First-principles data

compound  space group  system  method  average volume per atom [Å^3/atom]  lab value
calcium oxide (CaO)  -  under biaxial strain of +1% in the (001) plane  r²SCAN+D3(BJ)-ATM  13.8  unstrained CaO (Fm-3m): volume = 13.92 Å³/atom (300 K, diffraction)
BiVO4  Cmmm  -  DFT (PBEsol)  12.7  BiVO4 (Pbcn): volume = 13.44 Å³/atom (diffraction)
tetragonal Mn3Co2Ni  P4/mmm, No. 123  -  SevenNet-l3i5 (machine-learned potential)  12.1  -
Pt3CoSi4  P21/m  +3% biaxial strain in the (010) plane  DFT (LDA)  14.1  -
cubic vanadium carbide  -  -  DFT (PBE)  9.0  volume = 9.14 Å³/atom (diffraction)
monoclinic Cd2Si2P3I3  Cm, No. 8  -  rev-vdW-DF2  25.0  -
Co6PtNi  P-6m2  -  DFT (PBEsol)  11.0  -
tetragonal WCrO6  P4/mmm, No. 123  at a pressure of 6 GPa  DFT (PBEsol)  12.5  -
trigonal Sn7Si5  P3m1, No. 156  -2.4% uniaxial deformation along [11-20]  DFT (PBEsol)  27.7  -
monoclinic Rb2GeSe3  C2/m, No. 12  -1.6% uniaxial deformation along [001]  CHGNet 0.3.0 (machine-learned potential)  36.6  unstrained Rb2GeSe3 (C2/m): volume = 33.99 Å³/atom (diffraction)
Ta3AlC2 MAX phase  -  -  DFT (r2SCAN)  13.2  volume = 13.18 Å³/atom (293 K, diffraction)
tetragonal CrFeZnAl  P4mm, No. 99  -  PBE+rVV10L  13.2  -
KLaZr2O6  P4/mmm  -  PBEsol+U  13.9  -
cubic CoNi  Pm-3m, No. 221  -  EAM (force field)  11.1  -
orthorhombic TiW4  Fmmm, No. 69  under biaxial strain of -1.6% in the (001) plane  DFT (PBEsol)  15.4  -
CdHgTe2  R3m  -  PET-OMat-S (machine-learned potential)  36.7  -
hexagonal Mg2Cu  P6_222, No. 180  -  DFT (PBEsol)  17.6  Mg2Cu (Fddd): volume = 18.22 Å³/atom (diffraction)
Sn5MgO6  P4mm  at 4 GPa  PBE+D3(BJ)  15.7  -
hexagonal CuGaBiI  P6_3mc, No. 186  -  DFT (PBE)  31.5  -
Ho2Re4Ni5  Ibam  -  DFT (PBE)  15.1  -
beta-gallium oxide  -  -  WC  10.7  volume = 10.44 Å³/atom (273 K, diffraction)
cubic HfO2  Fm-3m  -  LAK  10.9  volume = 11.15 Å³/atom (diffraction)
cubic cobalt (Co)  Im-3m, No. 229  -  SevenNet-0 (machine-learned potential)  10.9  Co (Fm-3m): volume = 11.13 Å³/atom (diffraction)
tetragonal Au2AgSn2  I4_1/amd, No. 141  -  DFT (PBE)  23.2  -